crystal	symmetry	system	lab value	method	remark	result
YPO4	P6_222	-	YPO4 (I41/amd): optical gap = 8.55 eV (powder, 7 K, exciton peak in VUV luminescence excitation spectrum)	PBEsol	-	calculated smallest direct gap 4.772 eV
TlYB2O6	R-3	-	-	RPA@r2SCAN	-	formation energy -2.56 eV per atom
Ta2GaAlO8	Cm	-	-	MACE-MPA-0 (machine-learned potential)	-	volume 12.5 Å³ per atom
InAuSTe	R3m	-	-	WC	doubtful	mean Fermi velocity 3.829 10⁵ m/s
Ga2Co2Ge	P-3m1	+1% biaxial strain in the (0001) plane	-	PET-OMat-S (machine-learned potential)	-	energy relative to the unstrained cell 2.545 meV/atom; mean in-plane stress, positive in tension 2.829 GPa
CdPb3Se2Te2	R-3m	+1.5% biaxial strain in the (11-20) plane	-	HSE06	-	calculated band gap 1.00 eV
L21 GaCo2V	-	-	-	PBEsol	-	bulk modulus 224 GPa
C12H8AgN5O3	C2	at 4.5 GPa	-	HSE06+D3(BJ)	-	calculated band gap 2.93 eV
Sn2Zn4Te3Se3	C2/m	-	-	PET-OMat-S (machine-learned potential)	-	lowest optical phonon at the zone centre (negative if imaginary) -107.5 cm⁻¹
InAl7As8	Pmm2	-	-	SCAN	doubtful	hole mass (harmonic mean over directions) 0.267 m_e
C12H12N2Te2	P-1	at 4 GPa	-	HSE06+D3(BJ)	doubtful: the cell isn't fully relaxed	calculated smallest direct gap 1.842 eV; hole mass (harmonic mean over directions) 0.805 m_e
Mo4NbAl3	P4/mmm	-	-	PET-OMat-S (machine-learned potential)	-	lowest optical phonon at the zone centre (negative if imaginary) 63.54 cm⁻¹
SrAg3	Pmmn	-	-	r2SCAN	-	density of states within about 0.2 eV of the Fermi level 0.356 states/eV per atom; energy relative to the R-3m structure -0.74 meV/atom
TiNb2HfO8	P2/m	-	-	r2SCAN	-	magnetic moment 0.16 μB per atom
V4GaS8	F-43m	-	volume = 17.34 Å³/atom (diffraction)	r2SCAN	-	volume 17.2 Å³ per atom
CuRhF6	Cm	-	-	r2SCAN+rVV10	doubtful: the gap is so narrow that the bands may be crossed or inverted	calculated band gap 0.10 eV
MgLi2Cl4	Cmmm	-	-	r2SCAN	-	formation energy -2.11 eV per atom
NiHfSi3	Cmmm	-	-	r2SCAN	-	volume 14.7 Å³ per atom
C17H10FN3O2	P-1	at 4.5 GPa	C17H10FN3O2 (P-1) at ambient pressure: volume = 10.26 Å³/atom (293 K, diffraction)	rVV10	-	volume 8.2 Å³ per atom
AuYO2	P6_3/mmc	+3% uniaxial strain along [11-20]	-	AM05	-	electron effective mass 0.43 electron masses
WSbBi	I4/mmm	+0.8% uniaxial strain along [001]	-	rev-vdW-DF2	-	density of states within about 0.2 eV of the Fermi level 0.479 states/eV per atom; energy relative to the unstrained cell -0.002 meV/atom; uniaxial stress, positive in tension 0.333 GPa
AgCoBa2N	P4/mmm	-	-	PET-OMat-S (machine-learned potential)	-	shear modulus (Hill average) 25.86 GPa; Young's modulus (Hill average) 67.31 GPa; elastic constant C11 96.10 GPa; elastic constant C12 22.31 GPa; elastic constant C13 22.64 GPa; elastic constant C33 210.4 GPa
MnPSiO	Pmc21	-	-	r2SCAN	-	density of states within about 0.2 eV of the Fermi level 0.292 states/eV per atom; spin polarisation near the Fermi level -72.20 %; largest spin moment on one atom 3.973 μB
SnS	P4/nmm	started as P4/nmm	SnS (herzenbergite, Pnma): formation enthalpy = -24 kcal/mol, or -0.52 eV/atom	r2SCAN+rVV10	-	formation energy -0.43 eV per atom